| Formula | Symmetry | System | Method | Remark | Result | lab value |
|---|---|---|---|---|---|---|
| NaLaPbSeTe₂ | Cmcm, No. 63 | - | PBEsol | without LO-TO splitting | top zone-centre optical mode 244 cm⁻¹ | - |
| Ag6Au2TeSe3 | R3 | - | PET-OMat-S (machine-learned potential) | - | G_VRH 6.94 GPa; isotropic Young's modulus in the Voigt–Reuss–Hill (VRH) scheme 19.83 GPa; highest Γ-point phonon frequency of the simulation cell 205.3 cm⁻¹; mixing energy relative to Ag₃AuSe₂ and Ag₃AuTe₂ in the R32 structure 1.342 meV per atom; Poisson's ratio (Voigt–Reuss–Hill average) 0.429; longitudinal acoustic velocity (polycrystalline average) 2.607 km s⁻¹ | - |
| BrCl | Cmcm, No. 63 | -0.5% biaxial strain parallel to (100) | HSE06+D3 | - | calculated VBM–CBM gap 3.22 eV | - |
| CuTi₂B₂ | Cmmm, No. 65 | - | PBEsol | - | mean atomic volume 10.6 A^3/atom | - |
| Ni₂Si | Fm3̄m, No. 225 | - | r2SCAN | - | mean atomic volume 12.1 A^3/atom | Ni2Si (P63/mmc): volume = 10.22 Å³/atom (diffraction) |
| Au₄Ru₂Sc₃Zr₃ | I4/mmm, No. 139 | - | PBEsol | - | density 10.63 g/cc; mean nearest-neighbour (NN) spacing 2.845 Å; a 4.613 Å; cell parameter along the c axis 20.54 Å; avg. NN distance at the Au site (8 neighbors) 2.916 Å | - |
| CuKH₂ | C2/m, No. 12 | under uniaxial strain of +3% in the [001] direction | PET-MAD-S 1.6+D3(BJ) (machine-learned potential) | - | strain energy Es 1.847 meV per atom; σ_uniaxial (tensile > 0) 1.258 GPa | - |
| Sn₂Cu₂Ca | C2/m, No. 12 | under uniaxial strain of -0.5% in the [001] direction | r2SCAN | - | largest Ca–ligand distance in the first coordination shell 3.831 Å; mean strain normal to the load axis 0.171 % | - |
| In₃NAsSb | P3m1, No. 156 | - | MACE-MPA-0 (machine-learned potential) | - | softest optical mode frequency at q = 0 (negative if unstable) 30.42 cm⁻¹ | - |
| FeNaO₆Br | P312, No. 149 | lattice parameters set to NaFeO₆I values | PBEsol | - | softest optical mode frequency at q = 0 (negative if unstable) -175.3 cm⁻¹ | - |
| ordered Cd₀.₁₂₅Hg₀.₅Zn₀.₃₇₅S | P3m1, No. 156 | - | r2SCAN+D4 | - | hole conductivity effective mass (directional harmonic mean) 0.336 m0 | - |
| Si₃C | P3̄m1, No. 164 | under uniaxial strain of +2% in the [112̄0] direction | HSE12s | - | softest optical mode frequency at q = 0 (negative if unstable) 89.99 cm⁻¹ | - |
| SnCdN₂ | I4̄2d, No. 122 | - | WC | without LO-TO splitting | top zone-centre optical mode 631 cm⁻¹ | - |
| LaPdPb2Si | I4mm | - | r2SCAN | - | calculated VBM–CBM gap 0.00 eV | - |
| ordered LaInSe₂.₅S₀.₅ | Cm, No. 8 | - | r2SCAN0 | - | calculated minimum direct band gap 1.813 eV | - |
| Zn₃SbI₃ | Pm, No. 6 | - | PET-OMAD-S (machine-learned potential) | - | mean atomic volume 33.1 A^3/atom | - |